Computed values

[CHGNet 0.3.0 (machine-learned potential)] Ge2SSe, two-dimensional structure, +2% in-plane uniaxial strain perpendicular to the shortest lattice vector (remark: doubtful: it relaxed to a cell whose proportions differ from the given one's by over 8%; without LO-TO splitting): highest-frequency Γ mode without LO–TO splitting = 226 cm-1
[PET-MAD-S 1.6 (machine-learned potential)] SiGe (R3m), +0.5% (0001) biaxial strain (remark: without LO-TO splitting): highest-frequency Γ mode without LO–TO splitting = 457 cm-1; vs lab value: Si0.5Ge0.5 (diamond-type random alloy, Fd-3m): highest zone-centre phonon = 490 cm⁻¹ (film, 300 K, Raman scattering)
[SevenNet-l3i5 (machine-learned potential)] HfGeO4 (Cmmm), +3% (001) biaxial strain (remark: without LO-TO splitting): highest-frequency Γ mode without LO–TO splitting = 701 cm-1
[PBEsol] rock-salt ScN (remark: without LO-TO splitting): highest-frequency Γ mode without LO–TO splitting = 308 cm-1; vs lab value: ScN (Fm-3m): highest zone-centre phonon = 340.7 cm⁻¹ (film, spectroscopic ellipsometry)
[LDA] ZnGeO2 (P4/nmm) (remark: without LO-TO splitting): highest-frequency Γ mode without LO–TO splitting = 618 cm-1
[PBEsol] B2 YRh (remark: without LO-TO splitting): highest-frequency Γ mode without LO–TO splitting = 146 cm-1
[MACE-MPA-0 (machine-learned potential)] ZrSnSe4, sheet (remark: without LO-TO splitting): highest-frequency Γ mode without LO–TO splitting = 205 cm-1
[SevenNet-0 (machine-learned potential)] RuCuAl2 (P4/mmm) (remark: without LO-TO splitting): highest-frequency Γ mode without LO–TO splitting = 261 cm-1
[PET-OMat-S (machine-learned potential)] MoCu (P4/nmm) (remark: without LO-TO splitting): highest-frequency Γ mode without LO–TO splitting = 284 cm-1
[LDA] CuAlTe2 (P3m1) (remark: without LO-TO splitting): highest-frequency Γ mode without LO–TO splitting = 371 cm-1
[PBE] NiAs-type CrSb (P6_3/mmc), at 15 gigapascals (remark: without LO-TO splitting): highest-frequency Γ mode without LO–TO splitting = 323 cm-1
[PBEsol] PbTaO3 (Pm-3m) (remark: without LO-TO splitting): highest-frequency Γ mode without LO–TO splitting = 554 cm-1